We ran r2SCAN+rVV10 on Ba$_2$Si$_2$Te (space group I-42d, tetragonal) and found that its average volume per atom is 39 A^3/atom.
When Sr$_2$Nb$_3$Ru$_8$Sn$_5$ (space group I4/mmm, tetragonal) is calculated with r2SCAN+rVV10, the average volume per atom is 19 A^3/atom.
As measured, Ge (P43212) has a volume of 20.45 Å³/atom (diffraction). We ran r2SCAN+rVV10 on type-II clathrate germanium (space group Fd-3m, cubic) and found that its average volume per atom is 26 A^3/atom.
We ran r2SCAN+rVV10 on Cs$_2$HfTe$_3$ (space group P2$_1$/c, monoclinic) and found that its average volume per atom is 41 A^3/atom.
We ran r2SCAN on Mn$_2$Ni$_3$Sb$_4$ (space group P4$_2$/m, tetragonal) and found that its average volume per atom is 20 A^3/atom.
When Mg$_2$ZnO$_3$ (space group Immm, orthorhombic) is calculated with r2SCAN, the average volume per atom is 9 A^3/atom.
We ran PBEsol on Rh$_5$Ge$_4$ (space group R3, rhombohedral) and found that its average volume per atom is 15 A^3/atom.
We ran r2SCAN on Gd$_6$CmO$_{12}$ (space group R-3, rhombohedral) and found that its average volume per atom is 15 A^3/atom.
We ran r2SCAN+rVV10 on CuAuBi$_3$ (space group P2$_1$/m, monoclinic) and found that its average volume per atom is 25 A^3/atom.
We ran r2SCAN on Ti5B6 (space group Cmmm) and found that its average volume per atom is 10 A^3/atom.
When Sb$_2$(SeO$_6$)(SO$_4$)$_2$ (space group R-3, rhombohedral) is calculated with r2SCAN+rVV10, the average volume per atom is 11 A^3/atom.
When YZrSb (space group I4/mmm, tetragonal) is calculated with r2SCAN, the average volume per atom is 25 A^3/atom.
We ran r2SCAN+rVV10 on ordered CuI$_{0.5}$Br$_{0.5}$ (space group I-42d, tetragonal) and found that its average volume per atom is 24 A^3/atom.
When HoGaO3 (space group Ia-3) is calculated with r2SCAN, the average volume per atom is 12 A^3/atom.
When BC$_2$N (space group Cm, monoclinic) is calculated with r2SCAN+rVV10, the average volume per atom is 9 A^3/atom.
We ran r2SCAN+rVV10 on NaMg$_4$Te$_4$I (space group P2$_1$3, cubic) and found that its average volume per atom is 33 A^3/atom.
When Ba$_6$Ti$_4$O$_{13}$(O$_2$) (space group P4/nmm, tetragonal) is calculated with r2SCAN+U+rVV10, the average volume per atom is 14 A^3/atom.
We ran r2SCAN on Sc$_2$InS (space group R-3m, rhombohedral) and found that its average volume per atom is 21 A^3/atom.
When Cu55Au4Si7 (space group P-1) is calculated with r2SCAN, the average volume per atom is 12 A^3/atom.
We ran HSE06 on GaTiAsO$_6$ (space group P321, trigonal) and found that its average volume per atom is 10 A^3/atom.
In the lab, NiSb (P63/mmc) shows a volume of 17.22 Å³/atom (diffraction). We ran revTPSS on breithauptite (nickel monoantimonide) (space group P6$_3$/mmc, hexagonal) and found that its average volume per atom is 17 A^3/atom.
When Sc$_3$Ti$_3$BTe$_2$ (space group P-62m, hexagonal) is calculated with r2SCAN, the average volume per atom is 19 A^3/atom.
When La$_4$In$_2$Se$_7$ (space group P2$_1$/m, monoclinic) is calculated with r2SCAN+rVV10, the average volume per atom is 32 A^3/atom.
We ran r2SCAN on Rh$_5$IrAs$_3$ (space group Imm2, orthorhombic) and found that its average volume per atom is 15 A^3/atom.
When Sr$_4$Bi$_6$O$_{13}$ (space group Amm2, orthorhombic) is calculated with r2SCAN+rVV10, the average volume per atom is 17 A^3/atom.
When K$_2$BiCu$_4$O$_8$ (space group P2/c, monoclinic) is calculated with r2SCAN, the average volume per atom is 14 A^3/atom.
When Cs$_2$Th$_2$Se$_5$ (space group Cmc2$_1$, orthorhombic) is calculated with r2SCAN+rVV10, the average volume per atom is 37 A^3/atom.
We ran r2SCAN on HfTa$_5$N$_{10}$ (space group Amm2, orthorhombic) and found that its average volume per atom is 13 A^3/atom.
When CaTh$_4$N$_4$ (space group I4/m, tetragonal) is calculated with r2SCAN, the average volume per atom is 19 A^3/atom.
We ran r2SCAN+U on Na$_4$Ni$_7$O$_{16}$ (space group P-1, triclinic) and found that its average volume per atom is 11 A^3/atom.
In the lab, ZnSeO3 (Pbca) shows a volume of 13.40 Å³/atom (diffraction). When zinc selenite (space group Pnma, orthorhombic) is calculated with r2SCAN, the average volume per atom is 11 A^3/atom.
When Ti$_2$In$_5$ (space group P4/mbm, tetragonal) is calculated with r2SCAN, the average volume per atom is 22 A^3/atom.